First-principles data

Compound; Space group; System; Functional; Result; expt.
Pb3TiO4; R3m; -; r2SCAN+U+rVV10; volume 18 Å³/atom; -
hexagonal Zr₂V₃Bi; P6₃/mmc, #194; -; r²SCAN; volume 19 Å³/atom; -
orthorhombic SrTiNb₂N₅; Cmcm, #63; -; r2SCAN+rVV10; "density 6.12 g/cm³; energy above competing phases -5 meV/atom; cohesive energy 6.36 eV/atom; states at Fermi level 0.25 per eV per atom"; -
triclinic Nb₂MoO₆; P1̄, #2; -; r²SCAN; volume 11 Å³/atom; -
monoclinic Cu₃VO₆; C2/m, #12; -; r²SCAN; formation energy -1.3 eV/atom; -
monoclinic ScGeIF₅; Cm, #8; start: HSE06; derived from G0W0 from HSE06; widening of HSE06's gap by G0W0 1.98 eV; -
monoclinic GeSeS; Cc, #9; -; r2SCAN+rVV10; volume 27 Å³/atom; -
orthorhombic BaAgZnO₃; Pmm2, #25; -; r²SCAN; volume 15 Å³/atom; -
hexagonal ThN (thorium mononitride); P6̄m2, #187; -; r²SCAN; volume 17 Å³/atom; ThN (Fm-3m): volume = 17.07 Å³/atom (diffraction)
tetragonal BaZr₄Si₂; P4/mmm, #123; -; r²SCAN; magnetic moment 0.0 μB/atom; -
Cu3ScO3; P-1; -; r2SCAN+rVV10; formation energy -1.7 eV/atom; -
monoclinic AuInHfF₆; P2₁, #4; -; r²SCAN; "density 7.83 g/cm³; energy above competing phases 57 meV/atom; cohesive energy 5.00 eV/atom; states at Fermi level 0.04 per eV per atom"; -
triclinic ZrAs₂O₅; P1̄, #2; -; r2SCAN+rVV10; volume 13 Å³/atom; -
orthorhombic Hf₂SiN₄; Pmma, #51; -; r²SCAN; volume 12 Å³/atom; -
cubic HfSb; P2₁3, #198; -; r²SCAN; calculated band gap 0.0 eV; -
rhombohedral Cr₂ReC; R3̄m, #166; NM calculation; r²SCAN; "density 11.57 g/cm³; cohesive energy 5.45 eV/atom; states at Fermi level 0.771 per eV per atom"; -